Task: estimate the HSE06 result for BaMg2Bi2 (P-3m1).
Answer: computed minimum direct band gap 1.12 eV

Task: estimate the HSE06 result for Cu2CdGeTe2Se2 (Fmm2).
Answer: computed minimum direct band gap 0.61 eV

Q: What does HSE06 give for Sr3CdO4 (Pm-3m)?
A: The computed minimum direct band gap is 2.13 eV.

Q: What does HSE06 give for AgHg2AlTe4 (I-4)?
A: The computed minimum direct band gap is 0.92 eV.

Q: What does HSE06+D3 give for Bi4Te3S3 (R3m)?
A: The computed minimum direct band gap is 0.56 eV, the density ρ is 7.72 g/cm^3 and the decomposition energy ΔEd (compound minus competing phases) is 15 meV atom⁻¹.
Experiment gives Bi2Te1.5S1.5 (alloy, R-3m) a band gap of 0.2 eV (ARPES at 10-80 K).

Task: estimate the HSE06 result for Mg2ZnTe3 (Cc).
Answer: computed minimum direct band gap 2.93 eV

Q: What does HSE06 give for LiNbO3-type MgTiO3 (R3c)?
A: The computed minimum direct band gap is 5.32 eV.
When MgTiO3 (R-3) is measured, the band gap is 3.7 eV (298 K).

Task: estimate the HSE06 result for SrAl4O7 (C2/c).
Answer: computed minimum direct band gap 5.54 eV, computed band gap with SOC 5.54 eV, density ρ 3.25 g/cm^3 and decomposition energy ΔEd (compound minus competing phases) 1 meV atom⁻¹
Experimentally, SrAl4O7 (C2/c) has an optical gap of 5.11 eV (powder, doped with 15% Dy3+, combustion synthesis, UV absorption). Experimentally, SrAl4O7 (β, orthorhombic, Cmme) has a density of 4.84 g/cm³ (single crystal, X-ray density, phase prepared at high pressure).

Q: What does HSE06 give for SrNb2O4 (Pbcm)?
A: The computed minimum direct band gap is 2.20 eV, the density ρ is 6.05 g/cm^3 and the decomposition energy ΔEd (compound minus competing phases) is -49 meV atom⁻¹.

Q: What does HSE06 give for Cu3Ga3SiSe8 (P-4)?
A: The computed minimum direct band gap is 1.99 eV, the density ρ is 5.15 g/cm^3 and the decomposition energy ΔEd (compound minus competing phases) is 10 meV atom⁻¹.

Task: estimate the r2SCAN result for pseudocubic Si3P4 (P-43m).
Answer: computed minimum direct band gap 0.72 eV

Q: What does HSE06 give for AlAsO4 (P3121)?
A: The computed minimum direct band gap is 6.34 eV.

Q: What does HSE06 give for Nd3UO6Cl3 (P63/m) (remark: 4f levels left out)?
A: The computed minimum direct band gap is 2.98 eV.

Task: estimate the HSE06 result for Y4C7 (P21/c).
Answer: computed minimum direct band gap 1.23 eV

Task: estimate the r2SCAN0 result for Ba3(BO3)As (P63/mmc).
Answer: computed minimum direct band gap 3.29 eV, computed band gap with SOC 3.16 eV, density ρ 4.95 g/cm^3 and decomposition energy ΔEd (compound minus competing phases) -47 meV atom⁻¹

Task: estimate the HSE06 result for MgCd2Se3 (Imm2).
Answer: computed minimum direct band gap 2.12 eV

Q: What does HSE06 give for Ba2ThO4 (Pbam)?
A: The computed minimum direct band gap is 4.69 eV.

Task: estimate the HSE06 result for Ruddlesden-Popper Sr2TiO4.
Answer: computed minimum direct band gap 3.71 eV and computed band gap with SOC 3.52 eV
When Sr2TiO4 (I4/mmm) is measured, the band gap is 3.33 eV (Ruddlesden-Popper n=1 layered perovskite, tetragonal, powder, UV-Vis diffuse reflectance).

Task: estimate the HSE06 result for In2GeSe (I-42d).
Answer: computed minimum direct band gap 0.42 eV

Q: What does r2SCAN+rVV10 give for rutile-type VF2?
A: The computed minimum direct band gap is 2.03 eV.

Q: What does HSE06 give for MgHfN2 (R-3m)?
A: The computed minimum direct band gap is 3.46 eV.

Q: What does r2SCAN give for InAl3N4 (Cm)?
A: The computed minimum direct band gap is 2.75 eV.

Task: estimate the r2SCAN result for La3GaO6 (Cmc21).
Answer: computed minimum direct band gap 4.55 eV

Q: What does HSE06 give for NaAsTeO6 (P-31c)?
A: The computed minimum direct band gap is 4.96 eV.